DFT results

crystal, space group, case, theory, remark, result, lab value
GeSi3, P2/m, -1% biaxial strain in the (010) plane, PET-OMat-S (machine-learned potential), -, volume 20.8 Å³ per atom, -
Sr2Ru4Si2AsP, Amm2, -, DFT-LDA, -, density of states within about 0.4 eV of the Fermi level 0.442 states/eV per atom; energy of mixing from SrRu2SiP and SrRu2SiAs in the I4mm structure 0.033 meV/atom, -
3R-MoS2, -, P = 4 GPa, optPBE-vdW, without LO-TO splitting, highest zone-center phonon frequency 456 cm⁻¹, "MoS2 (P63/mmc) at ambient pressure: highest zone-centre phonon 470 cm⁻¹ (300 K, infrared reflectivity)"
Ag2SnSeSTe, Cc, -, SOGGA, -, calculated band gap 0.00 eV, -
Cu3Au3As2, Fmmm, -, HSE, -, calculated band gap 1.48 eV, -
BiSeO, I4/mmm, -, r²SCAN, -, lowest optical phonon at the zone centre (negative if imaginary) 50.70 cm⁻¹, -
MgScIrCu, F-43m, -, vdW-DF, -, density of states within about 0.2 eV of the Fermi level 0.578 states/eV per atom; mean Fermi velocity 4.667 10⁵ m/s, -
YNiSi2, R-3m, -, OFR2, -, density of states within about 0.2 eV of the Fermi level 0.313 states/eV per atom; mean Fermi velocity 6.162 10⁵ m/s, -
CaCdSe2, R-3m, -, RPA@r2SCAN, -, formation energy -1.44 eV per atom, -
MgHgZn2Se4, P-4m2, ε_biax = -4.5% in the (001) plane, WC, without LO-TO splitting, highest zone-center phonon frequency 356 cm⁻¹, -
Ga4BSb5, Imm2, -, HSE, -, calculated band gap 0.67 eV, -
Li2CdSiSe4, I-4, -0.8% uniaxial strain along [100], PET-OMat-S (machine-learned potential), without LO-TO splitting, highest zone-center phonon frequency 398 cm⁻¹, -
W3VN4, P3m1, -, HSE, -, calculated band gap 0.00 eV, -
CaRuO4, I41/a, +1% biaxial strain in the (001) plane, GGA-PBEsol, -, volume 12.8 Å³ per atom, -
tetragonal YNbO4, I41/a, -1.5% uniaxial strain along [001], r²SCAN, -, "energy relative to the unstrained cell 1.746 meV/atom; uniaxial stress, positive in tension -3.043 GPa", -
Ag2HgSiSe4, I-42m, -, GGA-PBEsol, -, volume 25.1 Å³ per atom, -
TaTiMo2, C2/m, -, GGA-PBEsol, -, formation energy -0.08 eV per atom, -
Ti3MoC2N2, Cmmm, -, HISS, -, density of states within about 0.2 eV of the Fermi level 0.237 states/eV per atom, -
HfZr2Co3Zn3In3, Imm2, ε_biax = +1.5% in the (001) plane, PET-MAD-S 1.6 (machine-learned potential), without LO-TO splitting, highest zone-center phonon frequency 227 cm⁻¹, -
RbNa2NbO4, I-42m, -, GGA-PBEsol, -, density 3.588 g/cm³; mean distance to the nearest neighbour 2.099 Å; lattice constant a 5.908 Å; lattice constant c 7.647 Å; mean distance from the Na site to its 4 nearest neighbours 2.325 Å, -
MgTa2C, R3m, -, rSCAN, -, density of states within about 0.2 eV of the Fermi level 0.355 states/eV per atom; mean Fermi velocity 3.264 10⁵ m/s, -
Nb4CN3, P-3m1, -, GGA-PBEsol, -, resistivity at 300 K 20.8 μΩ cm, -
Ga3Al3Te2SeS3, P31m, -, r2SCAN+D3(BJ), -, volume 25.2 Å³ per atom, -
Ba2AlNbO6, Fm-3m, -, SOGGA, -, lowest optical phonon at the zone centre (negative if imaginary) 134.5 cm⁻¹; mean electronic relative permittivity 4.989; long-wavelength refractive index (mean over directions) 2.234; birefringence (extraordinary less ordinary index) 0.000, -